First-principles data

fcc Ir (Fm-3m), neutral nitrogen interstitial, 27-atom cell; vdW-DF; density of electronic states g(E) within roughly 0.4 eV on either side of the Fermi level 0.912 states/eV per atom
α-SnO (P4/nmm), N substituting for O, 5% N; r2SCAN+D3(BJ); density of electronic states g(E) within roughly 0.4 eV on either side of the Fermi level 0.075 states/eV per atom
Ga4P2AsSb (Amm2), silicon-for-arsenic substitution, 1 in 4; RPBE; theoretical widest DOS gap near the Fermi level EF 0.380 eV; theoretical HOMO-LUMO energy gap ΔEHL 0.000 eV
intermetallic Ba2Sn (Pnma), (010) face, 5.5 Å film; HSE06; E_vac − E_CBM 1.90 eV
BaSrNb2O6 (I4/mmm), Fe substituting for Nb, 1 in 6; LDA; lattice parameter along the a axis 5.653 Å; unit-cell edge length c 8.019 Å; doped-site bond distance d_avg, averaged over the 6 nearest neighbours 2.033 Å; volumetric strain based on volume per atom -0.948 %
LuReNiAl (F-43m), (110) surface, 8.9 Å film; PBEsol; density of electronic states g(E) within roughly 0.2 eV on either side of the Fermi level 1.043 states/eV per atom
K2PdCl4 (P4/mmm); PET-MAD-S 1.6 (machine-learned potential); mean atomic volume 29.1 Å³/atom; vs experiment: volume = 28.77 Å³/atom (diffraction)
cerium manganese germanide CeMn2Ge2 (I4/mmm), neutral cerium vacancy, 25-atom cell; PBEsol; highest spin moment of any atom 2.074 μB